Calculated properties

HSE06 hybrid DFT gives GaOF (#59) a calculated minimum direct band gap of 5.08 eV.
HSE06 hybrid DFT predicts that inverse spinel CoFe2O4 (#91) has a calculated minimum direct band gap of 2.88 eV and a crystal density of 5.30 g/cm^3. Experiment gives CoFe2O4 (spinel, Fd-3m) a density of 5.29 g/cm³ (X-ray density).
HSE06 hybrid DFT gives LiMg2MnH6 (Fm-3m) a calculated minimum direct band gap of 3.90 eV.
HSE06 hybrid DFT gives RbRe3Br10 (#12) a calculated minimum direct band gap of 1.53 eV and a calculated electronic band gap E_g with SOC included of 1.51 eV.
r2SCAN+U gives FePO4 (#1) a calculated minimum direct band gap of 3.14 eV.
r2SCANh gives monoclinic Li2ZrO3 (C2/c) a calculated minimum direct band gap of 5.39 eV, a crystal density of 4.22 g/cm^3 and an energy relative to competing phases of -16 meV per atom. In experiments on it, the smallest direct gap is 5.5 eV (powder, UV-vis diffuse reflectance) and the density is 4.15 g/cm³.
HSE06 hybrid DFT gives LiSrPdH3 (#194) a calculated minimum direct band gap of 2.49 eV.
HSE06 hybrid DFT gives Fe2O3 (#36) a calculated minimum direct band gap of 4.29 eV and a crystal density of 3.34 g/cm^3. As measured, Fe2O3 (R-3c) has a density of 5.25 g/cm³ (288 to 293 K). As measured, Fe2O3 (corundum, R-3c) has a smallest direct gap of 2.58 eV (photoelectrochemical spectral response).